DFT results

## Mg2Si (space group Fm-3m), -3.6% uniaxial strain along [001]
SCAN results
calculated E$_g$^dir: 2.368 eV
observed: unstrained Mg2Si (Fm-3m): smallest direct gap = 2.17 eV (roughly, at 77 K, by reflectivity)

## LiSeO3F (space group C2/m), on the lattice of LiSO3F
rVV10 results
calculated E$_g$^dir: 3.134 eV

## tetragonal tungsten tetrachloride oxide (space group I4)
vdW-DF2 results
calculated E$_g$^dir: 1.856 eV

## triclinic AlCdGaSe$_3$Te (space group P1), biaxially strained by +1.5% in the (100) plane
PBEsol+D3(BJ) results
calculated E$_g$^dir: 1.492 eV

## triclinic magnesium pyrovanadate (space group P-1), -0.8% [100] uniaxial strain
DFT-PBEsol results
calculated E$_g$^dir: 2.789 eV

## trigonal Ba$_3$O$_2$P$_2$Se$_6$ (space group P-3m1), +1.5% (0001) biaxial strain, out-of-plane dimension fixed
DFT-HSE06 results
calculated E$_g$^dir: 2.027 eV

## tetragonal perovskite lead(II) titanate, -3.6% [100] uniaxial strain
DSH results
calculated E$_g$^dir: 4.014 eV

## rhombohedral Al$_4$InP$_4$Sb (space group R3m), constrained to the InAl$_4$P$_4$As lattice
DFT-HSE06 results
calculated E$_g$^dir: 1.573 eV